First-principles data

Calculations on the barium strontium platinum oxide BaSrPt2O6 in No. 156 with mBEEF yield a cell volume per atom of 15.4 Å³ per atom.

With GGA-PBEsol, we obtain for SrIr2B2 in Fddd a cell volume per atom of 15.1 Å³ per atom. In experiments on it, the volume is 15.19 Å³/atom (diffraction).

Calculations on the Mn-Fe-Pd compound Mn3FePd4 in No. 10 (biaxial ε∥ = +1%, (001) plane) with PET-OMat-S (machine-learned potential) yield a cell volume per atom of 14.9 Å³ per atom.

Calculations on the platinum nickel silicide PtNi2Si6 in No. 139 with MACE-MPA-0 (machine-learned potential) yield a cell volume per atom of 14.5 Å³ per atom.

With HSE, we obtain for R-phase NiTi in No. 147 (+1% uniaxial deformation along [0001]) (remark: doubtful: the cell may not be fully relaxed) a cell volume per atom of 13.4 Å³ per atom. Experiment gives unstrained NiTi (P-3) a volume of 13.66 Å³/atom (diffraction).

With MACE-MPA-0 (machine-learned potential), we obtain for the Nb-Ag compound Nb2Ag in No. 139 a cell volume per atom of 18.0 Å³ per atom.

Calculations on Fe2CrCSn in No. 123 (biaxial ε∥ = +2%, (001) plane) with r²SCAN (remark: doubtful) yield a cell volume per atom of 12.8 Å³ per atom.

Calculations on Cu2HgGeTe4 in Fmm2 with r²SCAN yield a cell volume per atom of 28.7 Å³ per atom.

Calculations on In7GaP2As6 in No. 25 with r²SCAN yield a cell volume per atom of 27.0 Å³ per atom.

With LDA, we obtain for CClN in No. 160 a cell volume per atom of 17.4 Å³ per atom. Measurements on CClN (Pmmn) find a volume of 21.63 Å³/atom (diffraction).

With LDA, we obtain for CaMgCu2P2 in P-3m1 a cell volume per atom of 15.8 Å³ per atom.

With r2SCAN+D4, we obtain for the lithium uranium oxide Li4UO5 in No. 87 a cell volume per atom of 9.8 Å³ per atom.